DFT results

## AgAsBa (P6₃/mmc), (101̄0) in-plane biaxial strain of -1.5%
HSEsol results
computed lowest direct band-gap energy E_dir: 0.590 eV

## BLaRh₃ (Pm3̄m)
GGA-PBEsol results
electronic DOS in a window of about ±0.2 eV centered on the Fermi energy: 0.713 states/eV per atom

## GeO₄Sn (Cmmm), +3% strain along [001], no Poisson relaxation
GW (G0W0 from PBE) results
computed energy gap: 1.93 eV

## Ni₂O₉Ta₂V₂ (P3̄c1)
r2SCAN meta-GGA results
net magnetization: 0.00 μB/atom

## GaGe₂InTe₅ (P3m1), P = 1 GPa
rVV10 results
V/N: 28.9 Å³/atom

## Fe₂Sc₃Si₃ (Cmcm)
GGA-PBE results
lattice parameter a: 3.948 angstrom
lattice parameter b: 9.921 angstrom
lattice parameter c: 12.89 angstrom

## In₃O₆Sc (P3̄m1)
MACE-MPA-0 (machine-learned potential) results
remark: without LO-TO splitting
top zone-centre optical mode: 592 cm-1

## 2H-tungsten diselenide, +3% (0001) biaxial strain, out-of-plane dimension fixed
PBE+D3(BJ) results
remark: without LO-TO splitting
top zone-centre optical mode: 296 cm-1
experimental value: unstrained WSe2 (P63/mmc): highest zone-centre phonon = 310 cm⁻¹ (resonant Raman scattering)

## SrCu2Ge2 (I4/mmm)
GGA-PBEsol results
V/N: 18.0 Å³/atom

## MgBiSbSe4 (C2/m)
MACE-MPA-0+D3(BJ) (machine-learned potential) results
remark: without LO-TO splitting
top zone-centre optical mode: 271 cm-1

## C₄Hf₃Ta₃ (P3m1)
GGA-PBE results
electronic DOS in a window of about ±0.2 eV centered on the Fermi energy: 0.456 states/eV per atom

## O₈Ti₃Zr (Cmmm), (010) in-plane biaxial strain of -1.6%
rigid-ion Morse (force field) results
E_strained − E_unstrained: 10.87 meV atom⁻¹
mean biaxial stress (tension positive): -10.20 GPa

## AlN₃Sc₂ (P3̄m1)
SevenNet-0 (machine-learned potential) results
C44: 104.4 GPa

## Co₆MoW (P6̄m2), +2% uniaxial strain parallel to [112̄0]
RPBE results
net magnetization: 0.20 μB/atom

## BiScSeTe₂, two-dimensional (2D) nanosheet, uniaxially strained by +2.4% along a shortest lattice vector
r2SCAN meta-GGA results
electron affinity χ: 4.69 eV

## zinc-blende GaP (F-43m), -2% uniaxial strain along [110]
GFN1-xTB (tight binding) results
softest optical mode frequency at q = 0 (negative if unstable): 301.1 cm-1